Simulation summary

Q: What does r2SCAN meta-GGA give for ScLa2InO6 in R3, rhombohedral (remark: doubtful)?
A: The hole mass (harmonic mean over directions) is 1.533 m_e.

Q: What does SCAN give for CoPtCu2 in P4mm, tetragonal (remark: doubtful: it includes the strain energy of another functional's geometry)?
A: The energy of formation is -0.06 eV/atom.

In the lab, unstrained Ti3C2Si (P63/mmc) shows a band gap of 0 eV (a metal, no gap).
Q: What does DFT (PBEsol) give for α-Ti3C2Si (+0.5% [1-100] uniaxial strain)?
A: The calculated band gap is 0.00 eV.

Q: What does rev-vdW-DF2 give for Fe3SSe2 in P4/nmm, tetragonal (biaxial ε_∥ = +1.6%, (001) plane)?
A: The lattice constant a is 3.683 Å, the lattice constant c is 15.55 Å, the density is 5.629 g/cm³, the mean distance to the nearest neighbour is 2.234 Å, the shortest distance from Fe to its first shell of neighbours is 2.162 Å and the longest distance from Fe to its first shell of neighbours is 2.605 Å.

Q: What does DFT (PBEsol) give for L12 Fe3Pt in Pm-3m?
A: The bulk modulus is 182 GPa.

Experimentally, ZnS (8-layer polytype, P63mc) at ambient pressure has a volume of 19.71 Å³/atom (diffraction).
Q: What does DFT (PBEsol) give for 8H-ZnS in P6_3mc, hexagonal (P = 4 GPa)?
A: The volume is 18.4 Å³/atom.

Task: estimate the DFT (PBE) result for Hf2Zr2C3N in R-3m, rhombohedral (biaxial ε_∥ = +2.4%, (0001) plane).
Answer: volume 13.1 Å³/atom

Q: What does PET-OMat-S+D3(BJ) (machine-learned potential) give for ordered Hf0.5Ti0.5S2 in P-3m1, trigonal (biaxial ε_∥ = -2%, (0001) plane)?
A: The energy relative to the unstrained cell is 7.849 meV/atom and the mean in-plane stress, positive in tension is -3.200 GPa.

Task: estimate the GW (G0W0@PBE) result for CuAu-ordered Ga0.5Al0.5N (ε_biax = +3% in the (110) plane, all other strains zero).
Answer: calculated smallest direct gap 3.437 eV

Task: estimate the DFT (PBE) result for ordered In1.5Ga0.5O3 in R-3, rhombohedral (R-3 configuration, 12% heteroatomic pairs).
Answer: energy of formation -1.57 eV/atom

Q: What does r2SCAN meta-GGA give for Pt3ZnO6 in Cmmm (+0.5% uniaxial strain along [100])?
A: The calculated smallest direct gap is 0.501 eV.

Task: estimate the DFT (PBEsol) result for ordered Si2.5Ge0.5C2 in I-4m2, tetragonal (+1% [001] uniaxial strain).
Answer: energy relative to the unstrained cell 1.080 meV/atom and uniaxial stress, positive in tension 2.278 GPa

Task: estimate the DFT (PBE) result for ordered PdNiGe0.5Si0.5 in P-6, hexagonal (under +1.8% shear between [0001] and [1-100]).
Answer: mean distance to the nearest neighbour 2.397 Å, shortest distance from Ge to its first shell of neighbours 2.387 Å and longest distance from Ge to its first shell of neighbours 2.699 Å

Task: estimate the DFT (PBE) result for Al2PN in P-4m2, tetragonal.
Answer: energy of formation -0.73 eV/atom

Measurements on SiO2 (P42/mnm) find an optical gap of 8.75 eV (single crystal, 290 K, optical absorption threshold).
Task: estimate the r²SCAN+D4 result for alpha-cristobalite SiO2 in P4_12_12, tetragonal.
Answer: calculated smallest direct gap 6.429 eV

Q: What does DFT (PBE) give for Na2TaNbO6 in Fm-3m?
A: The density is 5.488 g/cm³, the mean distance to the nearest neighbour is 2.152 Å, the lattice constant a is 7.954 Å and the shortest distance from Nb to another atom is 1.986 Å.

Q: What does WC give for a 2D sheet of InS (remark: without LO-TO splitting)?
A: The top optical phonon is 297 cm-1.

Q: What does vdW-DF-cx give for PtGe2 in P6/mmm, hexagonal (remark: doubtful: it includes the strain energy of another functional's geometry)?
A: The energy relative to the Pnnm structure is 581.1 meV/atom.

Q: What does MACE-MPA-0 (machine-learned potential) give for B3InP4 in P-4m2, tetragonal?
A: The elastic constant C44 is 33.40 GPa, the Poisson's ratio (Hill average) is 0.329, the Vickers hardness (empirical estimate) is 6.269 GPa, the longitudinal speed of sound in a polycrystal is 6.456 km/s, the transverse speed of sound in a polycrystal is 3.259 km/s and the elastic Debye temperature is 447.2 K.

Task: estimate the DFT (PBE) result for RuNiAl3 in I4mm, tetragonal (biaxial ε_∥ = +1%, (110) plane).
Answer: density of states within about 0.2 eV of the Fermi level 0.317 states/eV per atom, energy relative to the unstrained cell 2.489 meV/atom and mean in-plane stress, positive in tension 2.982 GPa

Task: estimate the r²SCAN+D3(BJ) result for Cs3NbO8 in I-42m, tetragonal (remark: doubtful).
Answer: hole mass (harmonic mean over directions) 5.311 m_e

Task: estimate the DFT (PBEsol) result for a 2D sheet of Mn2AsPS6 (both in-plane lattice constants changed by +6%) (remark: doubtful: the run may have ended in a false, metastable or unconverged electronic or spin state).
Answer: net moment 0.80 μB/atom

Task: estimate the DFT-LDA result for CoAg3 in P-6m2, hexagonal.
Answer: density of states within about 0.2 eV of the Fermi level 0.893 states/eV per atom, mean Fermi velocity 3.788 10⁵ m/s, spin polarisation near the Fermi level -65.42 % and largest spin moment on one atom 1.759 μB

Q: What does DFT (PBE) give for Nb4Ni3P8 in P-4m2, tetragonal?
A: The energy of formation is -0.65 eV/atom.

In the lab, Si (Cmcm) shows a smallest direct gap of 1.51 eV (single crystal, optical absorption).
Task: estimate the GW (G0W0@PBE) result for open-framework Si (Si24) in Cmcm, orthorhombic.
Answer: calculated smallest direct gap 1.106 eV

Task: estimate the DFT (PBE) result for a 2D sheet of GeBi2Te4 (both in-plane lattice constants changed by +3%).
Answer: energy relative to the unstrained cell 11.58 meV/atom and mean in-plane stress, positive in tension 2.643 N/m

Task: estimate the DFT (PBEsol) result for Ga5P2As3 in R3m.
Answer: density 4.880 g/cm³, mean distance to the nearest neighbour 2.392 Å, lattice constant a 3.939 Å, lattice constant c 48.26 Å and mean distance from the Ga site to its 4 nearest neighbours 2.413 Å

Q: What does WC give for Hg2Zn5S6Se in R3m, rhombohedral (biaxial ε_∥ = -0.75%, (0001) plane) (remark: doubtful: the gap is so narrow that the bands may be crossed or inverted)?
A: The calculated smallest direct gap is 0.070 eV.

Q: What does DFT (PBE) give for MgPt2In3 in R3m, rhombohedral?
A: The lattice constant a is 4.559 Å, the lattice constant c is 22.16 Å, the density is 9.478 g/cm³ and the mean distance to the nearest neighbour is 2.757 Å.

Task: estimate the DFT (PBE) result for Pb2AuTaO6 in Fm-3m, cubic.
Answer: density 10.33 g/cm³, mean distance to the nearest neighbour 2.192 Å, lattice constant a 8.297 Å and mean distance from the Au site to its 6 nearest neighbours 2.165 Å

Q: What does PBE0@PBE give for LuTaO4 in P-4m2, tetragonal (P = 3 GPa)?
A: The calculated smallest direct gap is 5.868 eV.

Task: estimate the MACE-MPA-0 (machine-learned potential) result for PdNi3 in Cmmm, orthorhombic (+0.5% [001] uniaxial strain).
Answer: volume 12.2 Å³/atom